Calculated properties

According to rVV10, monoclinic Pt2TaSeS4Te [Cm] has a bulk modulus of 45 GPa.
At the HSE06 level, monoclinic VLi3O4 [C2/m] (on the lattice of Li3TaO4) shows a mean distance to the nearest neighbour of 1.926 Å and a mean distance from the V site to its 6 nearest neighbours of 1.914 Å.
At the HSE06 level, tetragonal Hg4ZnSe2Te3 [I-4m2] shows a computed smallest direct gap of 0.159 eV.
At the PBEsol level, tetragonal NiPdCaP2 [I-4m2] shows a bulk modulus of 129 GPa.
At the GFN1-xTB (tight binding) level, trigonal Sn2Ge5Si [P3m1] (+3% uniaxial strain along [0001]) shows a volume of 26.2 Å³ per atom.
According to MACE-MPA-0 (machine-learned potential), tetragonal Al3GaRh4 [P4/mmm] has a volume of 13.6 Å³ per atom.
At the GFN1-xTB (tight binding) level, TiSi3C4 [R3m] shows a computed band gap of 0.68 eV.
According to r2SCAN, Cd2Zn2SeTe3 [R3m] has a lattice constant a of 4.400 Å, a lattice constant c of 43.31 Å, a density of 5.607 g/cm³ and a mean distance to the nearest neighbour of 2.653 Å.
According to PBEsol, pyrite-type SiN2 (+2% uniaxial strain along [111]) has a volume of 7.4 Å³ per atom.
According to HSE06, triclinic NbTaSc2O8 [P-1] (remark: doubtful: the cell and its end members may not have kept one structure) has an energy of mixing from ScTaO4 and ScNbO4 in the P21/c structure of 0.152 meV/atom.
At the HSE03 level, CrB-type NiB shows a volume of 7.8 Å³ per atom. Measurements on it find a volume of 8.02 Å³/atom (diffraction).
According to r2SCAN, orthorhombic W2Pd2TiHf [Imm2] (+2.25% uniaxial strain along [010], other dimensions held) has a density of states within about 0.2 eV of the Fermi level of 1.040 states/eV per atom, an energy relative to the unstrained cell of 8.835 meV/atom and a uniaxial stress, positive in tension of 6.825 GPa.
According to PBEsol, Ga2Al2P3Sb [P3m1] (remark: without LO-TO splitting) has a highest zone-center phonon of 426 cm⁻¹.
At the PET-OMat-S (machine-learned potential) level, rhombohedral Hg3MgSeTe3 [R3m] (-0.8% biaxial strain in the (0001) plane) shows a lowest optical phonon at the zone centre (negative if imaginary) of 17.96 cm⁻¹.
According to HSE06, Li5Ni [P-62m] has a bulk modulus of 24 GPa.
At the LDA level, cubic ZnRbSb [F-43m] (remark: without LO-TO splitting) shows a highest zone-center phonon of 137 cm⁻¹.
At the PBEsol level, rhombohedral TiHfMg2O6 [R3] (+0.75% uniaxial strain along [0001]) (remark: without LO-TO splitting) shows a highest zone-center phonon of 758 cm⁻¹.
According to PBEsol, trigonal InLiRbCsH6 [P3m1] (+0.8% biaxial strain in the (0001) plane) has a lowest optical phonon at the zone centre (negative if imaginary) of 43.73 cm⁻¹, a mean electronic relative permittivity of 3.740, a long-wavelength refractive index (mean over directions) of 1.934 and a birefringence (extraordinary less ordinary index) of 0.078.
At the AM05 level, tetragonal SnMnZn [P4/nmm] (remark: not the ground state) shows a density of states within about 0.2 eV of the Fermi level of 0.582 states/eV per atom, a spin polarisation near the Fermi level of -37.61 % and a largest spin moment on one atom of 2.296 μB.
According to PBEsol+D3(BJ), tetragonal MgBaO2 [P4/nmm] (remark: doubtful) has a hole mass (harmonic mean over directions) of 1.436 m_e.
At the r2SCAN level, tetragonal InTlK2Cl8 [I-4] shows an electron effective mass of 1.13 electron masses.
At the PBEsol level, tetragonal InCrHf2 [P4/mmm] (+1.6% uniaxial strain along [100]) shows a volume of 18.6 Å³ per atom.
According to r2SCAN, cubic Al2Y6C [Fm-3m] (on the lattice of Y6Al2O) has a mean distance to the nearest neighbour of 2.589 Å and a mean distance from the C site to its 6 nearest neighbours of 2.362 Å.
According to LDA (VWN), orthorhombic Ba4SeTe3 [Cmmm] (-1.6% biaxial strain in the (001) plane) has a computed smallest direct gap of 1.494 eV.
According to r2SCAN, Hf2VMo2 [R-3m] (+3.6% uniaxial strain along [11-20], other dimensions held) has a density of states within about 0.2 eV of the Fermi level of 1.025 states/eV per atom, an energy relative to the unstrained cell of 14.30 meV/atom and a uniaxial stress, positive in tension of 7.291 GPa.
According to PBEsol, LiSr2AuO4 [P4/mmm] has a formation energy of -1.99 eV per atom.
At the PBEsol level, rhombohedral Sr4Te3 [R-3m] (-2% uniaxial strain along [11-20]) shows a lowest optical phonon at the zone centre (negative if imaginary) of 38.06 cm⁻¹.
At the r2SCAN level, Ta3V2CN4 [P-6m2] shows a phonon-limited resistivity at 300 K of 39.6 μΩ cm.
At the r2SCAN level, trigonal Bi2SrO6 [P-31m] (+1.5% biaxial strain in the (10-10) plane) shows a lowest optical phonon at the zone centre (negative if imaginary) of 85.13 cm⁻¹.
At the PBEsol level, monoclinic VCsS2 [C2/c] (-3% uniaxial strain along [010]) shows a magnetic moment of 0.09 μB per atom.
At the PBEsol level, orthorhombic Sn3S2Se [Immm] shows a formation energy of -0.46 eV per atom.
According to HSE06, orthorhombic GaIn4PAs4 [Imm2] (-1.6% uniaxial strain along [010]) has a volume of 26.5 Å³ per atom.